DFT results

compound & space group & expt. & method & atomic volume [Å³/atom] \\
\hline
silicon dioxide & #12 & SiO2 (P3221): volume 12.56 Å³/atom (298 K, diffraction) & r2SCAN+rVV10 & 14.6 \\
GdGe39AsSe32S7 & P1 & - & r²SCAN & 24.7 \\
ZnCo$_{2}$ & #96 & - & r²SCAN & 11.9 \\
AgGaCl4 & P-42c & - & HSE06 & 32.9 \\
Au$_{3}$Li$_{2}$ & #213 & - & r²SCAN & 15.6 \\
rock-salt calcia & #225 & volume 13.95 Å³/atom (298 K, diffraction) & r2SCAN+rVV10 & 13.7 \\
Au$_{3}$Cs$_{2}$Se$_{4}$ & #69 & - & PBEsol & 30.3 \\
Li4Bi3SbSe8 & P3m1 & - & r2SCAN+rVV10 & 25.9 \\
ZnNaP & #194 & - & r²SCAN & 19.8 \\
GaCuCs$_{2}$As$_{2}$ & #72 & - & r2SCAN+rVV10 & 29.6 \\
PbSr$_{7}$O$_{8}$ & #225 & - & HSE06 & 17.2 \\
Al$_{4}$Tb$_{3}$PrCa$_{4}$Te$_{16}$ & #2 & - & r2SCAN+rVV10 & 35.3 \\
Pt$_{3}$Cu$_{2}$K$_{2}$S$_{8}$ & #12 & - & r²SCAN & 22.3 \\
Hf$_{2}$CN & #166 & - & r²SCAN & 12.1 \\
SrLiSb & #62 & volume 27.29 Å³/atom (diffraction) & r2SCAN+rVV10 & 27.2 \\
A15 IrTi$_{3}$ & #223 & volume 15.64 Å³/atom (diffraction) & r²SCAN & 15.7 \\